HfSn$_{2}$S$_{6}$ [#148] (at 1 GPa) was studied in optB88-vdW, where its cell volume per atom equals 22.6 Å³ per atom.
Within DFT (LDA), V$_{2}$In [#139] (-3% biaxial strain in the (001) plane) is found to have a cell volume per atom of 14.6 Å³ per atom.
Within vdW-DF3-opt1, SnTi$_{2}$Te$_{6}$ [#162] is found to have a DOS within ~0.2 eV of E$_{F}$ of 0.622 states/eV per atom.
Be$_{2}$Zn$_{2}$STe$_{3}$ [#6] was studied in OFR2, where its calculated bandgap equals 1.27 eV.
Nb$_{2}$PtPd [#123] was studied in DFT (LDA), where its cell volume per atom equals 15.7 Å³ per atom.
Within PET-OMat-S (machine-learned potential), wurtzite BAs is found to have a cell volume per atom of 14.0 Å³ per atom. As measured, BAs (F-43m) has a volume of 13.63 Å³/atom (diffraction).
MgFeO$_{4}$ [#30] (on the lattice of MgRuO4) was studied in MACE-MPA-0 (machine-learned potential), where its lowest Γ-point phonon frequency excluding acoustic modes (imaginary reported as negative) equals 111.0 1/cm.
Within DFT-PBEsol, Cs$_{6}$Au$_{2}$I$_{3}$Br [#5] is found to have a K$_{0}$ of 10 GPa.
Within DFT-HSE06, Ca2Pt2Cd [Immm] is found to have a formation energy of -0.88 eV/atom.
Within r2SCAN+SOC, Zr$_{2}$CN [#141] is found to have a DOS within ~0.2 eV of E$_{F}$ of 0.227 states/eV per atom.
TiPtTe$_{4}$ [#164] was studied in HSE06+D3(BJ) (remark: without LO-TO splitting), where its highest phonon wavenumber at q = 0 (without LO–TO splitting) equals 293 1/cm.
Within DFT-HSE06, ScCu4Cd [F-43m] (-1.2% biaxial strain in the (110) plane) is found to have a cell volume per atom of 14.5 Å³ per atom.
Within SevenNet-l3i5+D3(BJ) (machine-learned potential), BS [#42] (remark: without LO-TO splitting) is found to have a highest phonon wavenumber at q = 0 (without LO–TO splitting) of 1030 1/cm. When BS (rhombohedral, gamma-GaS type, R-3m) is measured, the highest zone-centre phonon is 1047 cm⁻¹ (powder, 300 K, Raman spectroscopy).
RbK2NaCl4 [#10] was studied in rev-vdW-DF2, where its reciprocal of the direction-averaged inverse hole effective mass equals 1.549 m_e.
Within r2SCAN+D3(BJ), 3R-MoSSe [R3m] (at 6 GPa) is found to have a ΔV/V of -8.533 %.
Within PET-OMat-S (machine-learned potential), Co$_{4}$CdInGe$_{4}$ [#12] (remark: doubtful: the cell and its end members may not have kept one structure) is found to have a ΔH$_{mix}$ relative to Co$_{2}$CdGe$_{2}$ (P-3m1) and Co$_{2}$InGe$_{2}$ (P-3m1) of -2.269 meV/atom.